Crystal, Symmetry, Method, Volume [Å³/atom], measured
trigonal ZrCl (zirconium monochloride), P-3m1, vdW-DF3-opt2, 21.8, ZrCl (R-3m): volume 22.37 Å³/atom (diffraction)